cubic perovskite PbSnO₃; PBE; V/N 13.9 Å³ per atom [experiment: PbSnO3 (Fd-3m): volume 15.39 Å³/atom (diffraction)]
triclinic ordered AgMg₀.₅Hg₀.₅AsS₃ (space group P1, no. 1); PET-OMat-S (machine-learned potential); V/N 23.1 Å³ per atom
rutile-type TaO₂; RPBE; N(E) within ~0.2 eV of EF 0.425 states/eV per atom
MnP-type FeP, under biaxial strain of -1% in the (010) plane; PBE (remark: doubtful); N(E) within ~0.2 eV of EF 0.283 states/eV per atom; E_strain 3.171 meV/atom